DFT results

| Formula | Symmetry | Theory | Result | experimental value |
|---|---|---|---|---|
| ordered In$_{0.75}$Ga$_{0.25}$P | Amm2 | DFT-r2SCAN | theoretical E$_{gap}$ 0.97 eV | In0.75Ga0.25P (P63mc): band gap 1.6 eV (nanostructure, 10 K, photoluminescence assigned to band-to-band emission) |
| Mo$_{2}$W | Fmmm | DFT-PBE | N(E) within ~0.2 eV of E$_{F}$ 0.582 states/eV per atom; average v$_{F}$ 7.094 10⁵ m/s | - |